DFT results

Ru3Ni [P-6m2], +2% biaxial strain in the (0001) plane | DFT-PBE | average DOS within approximately ±0.2 eV of the Fermi level: 1.041 states/eV per atom | mean Fermi velocity ⟨vF⟩: 3.907 10⁵ m/s | elastic strain energy: 17.94 meV per atom | average in-plane stress (tensile positive): 10.38 GPa
GeSi3 [P-4m2, #115], biaxially strained by -3% in the (100) plane | MACE-MPA-0 (machine-learned potential) | lowest zone-centre optic mode frequency (negative when imaginary): 122.8 cm-1
SiSn [Pm-3m, #221] | LAK | formation enthalpy: 0.93 eV atom⁻¹
Au3CuSn4 [P2/m, #10] | DFT (r2SCAN) | mean atomic volume: 22.0 Å3/atom
Y4MgZnSe8 [F-43m], at 0.5 GPa | DFT-PBE | lattice parameter a: 11.57 Å | mass density: 4.619 g/cm³ | ⟨dNN⟩: 2.645 Å | minimum first-shell coordination distance d_min of Mg: 2.592 Å | maximum distance from Mg to its first-shell neighbors: 2.592 Å | change in cell volume: -0.918 %
Hf2O8TiZr [P2, #3], uniaxial strain ε = +1.6% along [001] | DFT-PBE | lattice parameter a: 5.591 Å | lattice parameter b: 5.575 Å | c-axis lattice parameter: 6.017 Å | mass density: 6.305 g/cm³ | ⟨dNN⟩: 2.017 Å | minimum first-shell coordination distance d_min of O: 1.969 Å
Pt3Te2, 2D slab, under an in-plane biaxial strain of -1% | DFT-PBE | elastic strain energy: 3.283 meV per atom | mean normal membrane stress (tension positive): -2.151 N/m
CaSb2Zr [R-3m, #166] | BLYP | bulk modulus B0: 50 GPa
Sb2SeTe2, 2D slab, under an in-plane biaxial strain of +1.5% | DFT-PBE (remark: doubtful) | ionisation energy: 5.53 eV
fluorite CeO2 | DFT-PBEsol | mean atomic volume: 13.1 Å3/atom [measured: volume = 13.20 Å³/atom (diffraction)]
NiAs-type CrTe [P63/mmc], +5.4% shear strain between [1-100] and [0001] | LDA (VWN) | average DOS within approximately ±0.2 eV of the Fermi level: 0.680 states/eV per atom | spin polarisation in the vicinity of the Fermi level: 38.25 % | maximum spin magnetic moment on a single atom: 3.493 μ_B [measured: unstrained CrTe (NiAs type, P63/mmc): ordered moment = 2.45 μB (for Cr)]
AsCsF6 [R-3, #148], lattice parameters set to RbAsF6 values | r²SCAN+rVV10+SOC | electron effective mass: 0.87 m0
Ge2O6SiZr [Pmm2, #25], lattice parameters set to Ge2ZrTiO6 values | hybrid DFT (HSE06) | computed direct gap Eg,dir: 3.407 eV
Co3In2 [R-3m, #166] | DFT-PBE | average DOS within approximately ±0.2 eV of the Fermi level: 1.158 states/eV per atom | spin polarisation in the vicinity of the Fermi level: -61.63 % | maximum spin magnetic moment on a single atom: 1.318 μ_B
rocksalt CHf | SCAN | average DOS within approximately ±0.2 eV of the Fermi level: 0.125 states/eV per atom
GePb3Sn4 [Pm, #6] | DFT-PBE | formation enthalpy: 0.15 eV atom⁻¹
Sc2SeTe2, 2D slab | BLYP | EA: 4.66 eV
HfS4Ti [P3m1, #156] | r²SCAN+rVV10 | mean atomic volume: 21.1 Å3/atom
Cd2SSe [P-4m2, #115], uniaxial strain ε = +2% along [100] | Stillinger-Weber (force field) | elastic strain energy: 2.903 meV per atom | axial stress under uniaxial loading (tensile positive): 1.767 GPa
InSe, 2D slab, +1% uniaxial strain along the shortest lattice vector | rSCAN | harmonic mean of the directional hole effective masses: 0.634 m0
O6Rb2VW [P4/mmm, #123] | DFT (r2SCAN) | magnetic moment: 0.00 Bohr magnetons per atom
Ag3InO2 [Cmce, #64], biaxially strained by -1.5% in the (100) plane | DFT-PBEsol | mean atomic volume: 18.6 Å3/atom
BiCuOTe [P4/nmm, #129], biaxially strained by +0.5% in the (001) plane | MS2 | elastic strain energy: 0.602 meV per atom | average in-plane stress (tensile positive): 0.611 GPa
Ge2IrNi [Pmn2_1, #31], biaxially strained by +2% in the (001) plane | DFT-PBEsol | mean atomic volume: 14.6 Å3/atom
AlGa2InN6Y2 [P1, #1], ordered P1 structure with 50% unlike-atom pairs | DFT-PBE | mass density: 5.345 g/cm³ | ⟨dNN⟩: 2.011 Å | lattice parameter a: 6.050 Å | lattice parameter b: 8.050 Å | c-axis lattice parameter: 8.056 Å
GeSc2Te4 [R-3m] | B3LYP | computed band gap Eg: 1.76 eV
PdSi4TiZr2 [Pm, #6], uniaxial strain ε = +4.5% along [001] | DFT (r2SCAN) | average DOS within approximately ±0.2 eV of the Fermi level: 0.389 states/eV per atom | elastic strain energy: 8.243 meV per atom | axial stress under uniaxial loading (tensile positive): 3.670 GPa
AlCu2InO4 [P-3m1, #164] | DFT-PBE | formation enthalpy: -1.48 eV atom⁻¹
As2PbSn [R3m, #160] | PBE+D3 | mean atomic volume: 34.9 Å3/atom
Au2COPb [Amm2, #38] | MACE-MPA-0 (machine-learned potential) (remark: doubtful: it relaxed to a cell whose proportions differ from the given one's by over 8%) | lowest zone-centre optic mode frequency (negative when imaginary): -853.9 cm-1
InGaAs2 [R-3m], on the lattice of InGaTe2 | DFT-PBEsol | ⟨dNN⟩: 2.933 Å | average distance from the As site to its 6 nearest neighbors: 2.998 Å
Al [Fm-3m] | DFT-PBE | polycrystalline transverse sound velocity: 3.614 km s⁻¹ | Debye temperature (elastic): 474.7 K [measured: transverse speed of sound = 3133 m/s, Debye temperature = 428 K (fcc)]